Simulation summary

Within DFT-PBEsol, a sheet of AsSbSeTe2 is found to have a theoretical lowest direct band-gap energy E_dir of 0.846 eV.
Within DFT-r2SCAN, WNiAl2 (Fm-3m) (on the lattice of NbNiAl2) is found to have a magnetic moment of 0.00 μB per atom.
Within PET-OMAD-S+D3(BJ) (machine-learned potential), Cs2LuAgI6 (cesium lutetium silver iodide) (Fm-3m, no. 225) is found to have an E_form of -1.43 eV per atom.
Within DFT-PBEsol, θ-Al2O3 (2.5 GPa) is found to have a longest O bond length in the first coordination shell of 1.995 Å and a relative change in volume ΔV/V0 of -1.276 %.
CdSn2O3 (cadmium tin oxide) (C2/m, no. 12) (uniaxial strain ε = +2.4% along [010]) was studied in DFT-r2SCAN, where its electron effective mass m* equals 0.47 m0.
Cd3ZnS4 (cadmium zinc sulfide) (P3m1, no. 156) was studied in rev-vdW-DF2, where its E_form equals -0.77 eV per atom.
Within SevenNet-l3i5 (machine-learned potential), NaAu2N (sodium gold nitride) (P4/mmm, no. 123) is found to have a volume per atom of 21.2 Å³/atom.
Within DFT-PBEsol, Cu2MnSnS4 (copper manganese tin sulfide) (I-42m, no. 121) (at the lattice parameters of Cu2MnSnSe4) is found to have an average nearest-neighbour interatomic distance of 2.433 Å and an average distance from the S site to its 4 nearest neighbors of 2.461 Å.
Within DFT-PBE, intermetallic Ta2Co (I4/mcm, no. 140) (biaxially strained by +2% in the (001) plane) is found to have a theoretical energy gap of 0.00 eV. Experimentally, unstrained Ta2Co (C16, I4/mcm) has a band gap of 0 eV (a metal, no gap).
Ge9SnSi2 (Cm, no. 8) (uniaxial strain ε = +4.5% along [010]) was studied in DFT-PBEsol, where its E(ε) − E(0) equals 16.32 meV atom⁻¹ and its uniaxial stress σ (positive in tension) equals 4.735 GPa.
MgZn2O3 (magnesium zinc oxide) (Imm2, no. 44) was studied in PBE0@PBE, where its theoretical energy gap equals 3.88 eV. When MgZn2O3 (alloy, P63mc) is measured, the band gap is 3.99 eV (film, optical transmission).
intermetallic Eu3Pt4In4 (I-43m, no. 217) (at the lattice parameters of Eu3Ni4In4) was studied in DFT-PBEsol, where its magnetic moment equals 1.88 μB per atom.